formula	symmetry	system	measured	theory	theoretical VBM–CBM gap [eV]
orthorhombic MgSiN2	-	(100) slab, thickness t = 5.3 Å	bulk MgSiN2 (wurtzite-type superstructure, orthorhombic, Pna21): band gap = 5.6 eV (powder, X-ray absorption and emission spectroscopy)	PBE	2.3
xenotime YPO4	I41/amd	-	optical gap = 8.55 eV (powder, 7 K, exciton peak in VUV luminescence excitation spectrum)	PBE	5.9
PbHfS3	Pnma	-	-	HSE06@PBE	2.4
ZrPtGe2	Pmn21	(010) slab, thickness t = 12.4 Å	-	PBEsol	0.0
Sc2BC2	I4/mmm	(110) slab, thickness t = 9.4 Å	-	PBE	0.0
CoTi	-	(110) film, about 8 Å thick, with gallium in place of the outermost titanium	-	PBEsol	0.0
InGaPAs	Pmn21	-	-	PBE0@PBE	1.6
TlTiAsSe5	P-1	-	-	PBE0	2.3
diamond-cubic Ge	Fd-3m	-	-	rSCAN	0.3
inverse perovskite K3AuO	-	-	-	r²SCAN	0.7
Al2CS	R3m	(11-20) slab, thickness t = 3.5 Å	-	HSEsol	2.7
Li4Na3AgS4	P-43m	-	-	PBE	2.3
Na12Au2CuAgO8	Amm2	-	-	HSEsol	2.9
LuLa	-	(11-20) film, about 11 Å thick, with calcium in place of the outermost lanthanum	-	PBEsol	0.0
rock salt MgS	-	-	-	PBEsol	2.7
ZnSnAsP	Cc	(010) slab, thickness t = 8.1 Å	-	r²SCAN	0.8
CdI2-type HfSe2	-	-	band gap = 1.1 eV	HSE06@PBE	1.0
HfSn2SSe5	-	sheet	-	HSE06	1.1
IrPdSi2	Pmn21	(010) surface, 10.8 Å film	-	PBE	0.0
Fe2B	I4/mcm	-	band gap = 0 eV (a metal, no gap)	r²SCAN	0.0
rutile HfO2	-	(110) slab, thickness t = 6.9 Å	bulk HfO2 (phase not stated): band gap = 5.6 eV	r2SCAN+rVV10	4.5
Ba2AgSb	Fm-3m	(110) slab, thickness t = 11.8 Å	-	HSE06@PBE	0.6
GaNbO4	C2/m	(001) slab, thickness t = 6.3 Å	-	optB88-vdW	3.7
YCl	R-3m	sheet, 1-layer	-	rev-vdW-DF2	0.0